According to r2SCAN+rVV10, In₃BiTe (P2₁/m, #11) has a volume of 31.9 Å³ per atom.
In the lab, Cu (Fm-3m) shows a volume of 11.81 Å³/atom (diffraction). According to r2SCAN+rVV10, Cu (Pm-3m) (no spin) has a volume of 11.5 Å³ per atom.
According to r2SCAN+rVV10, La3Si2 (P4/mbm) has a volume of 27.9 Å³ per atom.
According to r2SCAN meta-GGA, Nb₅₄O (P4/mmm, #123) (spin-unpolarized) has a volume of 17.8 Å³ per atom.
At the r2SCAN+rVV10 level, CdInGeAs3 (Cm) shows a volume of 26.1 Å³ per atom.
Experiment gives MgO (Fm-3m) a volume of 9.34 Å³/atom (diffraction). According to r2SCAN meta-GGA, B3 magnesium oxide (spin-unpolarized) has a volume of 11.9 Å³ per atom.
According to r2SCAN meta-GGA, NaTlBaO₃ (Cmcm, #63) has a volume of 15.8 Å³ per atom.
At the r2SCAN meta-GGA level, CaTi₂SnO₆ (Pmc2₁, #26) shows a volume of 11.9 Å³ per atom.